Simulation summary

Formula & Symmetry & Case & Method & V/N [Å³ per atom] & observed \\
\hline
rhombohedral Ra$_{4}$ZrRu$_{3}$O$_{12}$ & R-3m & - & r²SCAN & 14.7 & - \\
kagome-staircase manganese orthovanadate & - & - & r2SCAN+U & 11.9 & volume = 11.96 Å³/atom (153 K, diffraction) \\
tetragonal Ta$_{3}$Ni & P4$_{2}$/n & - & r²SCAN & 16.3 & - \\
hexagonal BaSn$_{3}$O$_{4}$ & P-62c & - & r2SCAN+rVV10 & 19.0 & - \\
hexagonal Nb$_{4}$ZnGaC$_{2}$ & P-6m2 & - & r²SCAN & 14.5 & - \\
rhombohedral Mn$_{3}$WS$_{6}$ & R3 & - & r²SCAN & 18.8 & - \\
monoclinic PdSiSe$_{3}$ & C2/m & - & r²SCAN & 31.3 & - \\
gittinsite (CaZrSi$_{2}$O$_{7}$) & - & - & PBEsol & 12.4 & volume = 12.38 Å³/atom (diffraction) \\
monoclinic LaGaGe$_{2}$O$_{7}$ & P2$_{1}$/c & - & r²SCAN & 12.8 & - \\
monoclinic Sr$_{8}$Cu$_{4}$Mn$_{6}$O$_{15}$S$_{4}$ & C2/m & - & r2SCAN+rVV10 & 13.8 & - \\
Cd2Ti3O8 & P63mc & - & r²SCAN & 12.4 & - \\
monoclinic Y$_{6}$Se$_{5}$S & C2/m & - & r²SCAN & 23.6 & - \\
MnFe3Si8 & P4/mmm & - & r²SCAN & 12.4 & - \\
monoclinic Pt$_{2}$GeBi$_{3}$ & Pm & - & r²SCAN & 24.6 & - \\
rhombohedral YAgO$_{2}$ & R-3m & - & r²SCAN & 16.5 & - \\
monoclinic Ga$_{4}$SnO$_{8}$ & C2/m & - & r²SCAN & 11.6 & - \\
tetragonal Rb$_{2}$CdSnTe$_{4}$ & I-42m & - & HSE06+D3 & 33.7 & - \\
tetragonal Ga$_{2}$GeSe & I-42d & - & r2SCAN+rVV10 & 23.5 & - \\
triclinic Cd$_{15}$Be$_{8}$RuO$_{24}$ & P1 & - & r²SCAN & 12.0 & - \\
rutile tin dioxide & P4$_{2}$/mnm & - & HSE06 & 12.0 & volume = 11.91 Å³/atom (diffraction) \\
Hf2TaRu5B2 & P4/mbm & - & r²SCAN & 13.7 & - \\
RuMo7Se16 & P1 & no spin & r2SCAN+rVV10 & 20.7 & - \\
monoclinic TlAl$_{31}$Ge$_{16}$Te$_{16}$ & P2 & - & HSEsol & 26.4 & - \\
monoclinic ordered Cd$_{0.5}$Zn$_{0.5}$Te & C2/m & - & r²SCAN & 26.7 & - \\